Calculated properties

| formula | space group | case | experimental value | theory | result |
|---|---|---|---|---|---|
| Ni4Bi2Sb2As3P | P1 | - | - | PET-OMat-S (machine-learned potential) | volume per atom 19 A^3/atom |
| Sr2MgMoO6 | P-1 | P substituting for O (site 1 of 3), 1 in 18 | - | hybrid DFT (HSE06) | theoretical energy gap between occupied and unoccupied states 1.267 eV; net spin magnetic moment per cell 1 μ_B; largest local magnetic moment (spin contribution) 0.361 μ_B |
| ZrS2 | Fd-3m | (001) surface, 5.1 Å film | ZrS2 (P-3m1): ionisation energy = 6.9 eV (single crystal, (001) face, photoemission threshold) | r2SCAN+SOC | valence band maximum below the vacuum level 6.3 eV |
| Mg₂SeI₂ | P3̄m1 | - | - | PET-OMAD-S+D3(BJ) (machine-learned potential) | bulk elastic modulus 36 GPa |
| Mg₃Ga | R3̄m | Ge-for-Ga substitution (site 1 of 2), 1 in 8 | - | PET-OMat-S (machine-learned potential) | ΔE_sub 0.0 eV |
| Li3HTeO4 | P21/m | neutral Li-on-Te antisite, 36-atom cell | - | r2SCAN+D3(BJ) | net spin magnetic moment per cell 3 μ_B; largest local magnetic moment (spin contribution) 0.929 μ_B |
| alpha-cristobalite GeO2 | P41212 | Ag substituting for Ge, 1 in 8 | - | DFT (r2SCAN) | average distance from the impurity site to the 4 nearest atoms 1.958 Å; relative change in volume per atom 5.062 % |
| Zn₂Si₃O₈ | C2/m | neutral Si self-interstitial, 26-atom cell, from the pure elements | - | SevenNet-l3i5 (machine-learned potential) | E_form 1.6 eV |